Simulation summary

Measurements on EuZnGe (P63/mmc) find a saturation moment per atom of 2.333 μB (hexagonal ZrBeSi-type, single crystal, in a saturating field, 1.8 K, SQUID magnetometry). When EuZnGe (space group P63/mmc) is calculated with r2SCAN, the maximum local moment m_max is 6.82 μ_B, the μ0M is 1.20 T, the absolute value of the spin polarization at EF is 94 % and the energy gain of the FM state over the most stable alternative spin configuration is 18 meV per magnetic atom.
When cubic K3RbBr4 (space group Pm-3m) is calculated with r2SCAN+rVV10, the ΔEf is -1.97 eV/atom.
When triclinic TiLi2GeO5 (space group P1) is calculated with r2SCAN, the mean atomic volume is 10.5 Å³ per atom.
When rhombohedral GeAsTe (space group R-3m) is calculated with r2SCAN+D4, the mean atomic volume is 25.9 Å³ per atom.
When pyrochlore Mo2Y2O7 is calculated with r2SCAN, the spin polarisation of the current along its most favourable direction is 0.0 %, the largest altermagnetic band splitting is 0.00 eV, the average AM spin splitting is 0.000 eV and the energy by which the lowest altermagnetic ordering is favored over its best non-AM competitor is -144.9 meV per magnetic atom.
We ran HSE06 on monoclinic ZnHgGeS4 (space group Pc) and found that its calculated Eg (direct) is 2.74 eV, its calculated SOC-corrected band gap is 2.73 eV, its D_calc is 4.72 g cm⁻³ and its signed distance to the hull of all other phases (positive above) is 18 meV/atom.
We ran r2SCAN+rVV10 on orthorhombic NbCu2TlS4 (space group Pbcm) and found that its mean atomic volume is 22.6 Å³ per atom.
We ran r2SCAN on tetragonal CuPt2Fe (space group P4/mmm) and found that its ΔEf is -0.31 eV/atom.
When orthorhombic GaRbH2 (space group Cmcm) is calculated with HSE06, the calculated VBM–CBM gap is 1.56 eV.
We ran HSE06 under pressure (with r2SCAN+rVV10's cells and pressures) on Ba2OI2 (space group Ibam) and found that its derivative of the minimum direct HSE06 bandgap with respect to ln V is 3.01 eV.
When Ba3SrCuO5 (space group Cmcm) is calculated with r2SCAN, the energy gain of the FM state over the most stable alternative spin configuration is -76 meV per magnetic atom.
We ran r2SCAN on tetragonal MnThAsN (space group P4/nmm) and found that its mean atomic volume is 19.0 Å³ per atom.
We ran r2SCAN+rVV10 on tetragonal BaBeO4H4 (space group I41/a) and found that its D_calc is 3.52 g cm⁻³, its signed distance to the hull of all other phases (positive above) is 6 meV/atom and its E_coh is 4.61 eV/atom.
As measured, Na3As (Na3As type, P63/mmc) has a density of 2.37 g/cm³ (X-ray density). When cubic trisodium arsenide (space group Fm-3m) is calculated with HSEsol, the calculated Eg (direct) is 0.89 eV, the D_calc is 2.73 g cm⁻³ and the signed distance to the hull of all other phases (positive above) is 41 meV/atom.
We ran r2SCAN on tetragonal CaSrF4 (space group P4/mmm) and found that its D_calc is 3.81 g cm⁻³, its signed distance to the hull of all other phases (positive above) is 16 meV/atom and its E_coh is 5.46 eV/atom.
We ran r2SCAN on tetragonal PbPd2Lu2 (space group P4/mbm) and found that its ΔEf is -0.85 eV/atom.
When Cu2MnSiS4 (space group Pmn21) is calculated with r2SCAN+rVV10, the mean atomic volume is 18.2 Å³ per atom.
When Zr4MoCoSi2 (space group I4/mcm) is calculated with r2SCAN, the maximum local moment m_max is 0.35 μ_B, the μ0M is 0.10 T, the absolute value of the spin polarization at EF is 3 % and the energy gain of the FM state over the most stable alternative spin configuration is 7 meV per magnetic atom.
When monoclinic FeMnF6 (space group P2/c) is calculated with r2SCAN+U, the magnetic moment is 0.00 μB/atom.
When triclinic V8O9 (space group P-1) is calculated with r2SCAN+U, the magnetic moment is 0.00 μB/atom.
We ran r2SCAN+U on Ni6CoO7 (space group R3m) and found that its maximum local moment m_max is 2.30 μ_B, its μ0M is 0.00 T and its energy gain of the FM state over the most stable alternative spin configuration is -91 meV per magnetic atom.
We ran LDA on orthorhombic AlLa2Ge2 (space group Cmcm) and found that its D_calc is 6.31 g cm⁻³ and its DOS at the Fermi level is 0.69 per eV per atom.
When a (01-11) slab of trigonal Al2Pd2Si (space group P-3m1) is calculated with r2SCAN, the work function φ is 4.24 eV.
We ran r2SCAN on cubic Zn2AuMn (space group Fm-3m) and found that its ΔEf is -0.19 eV/atom.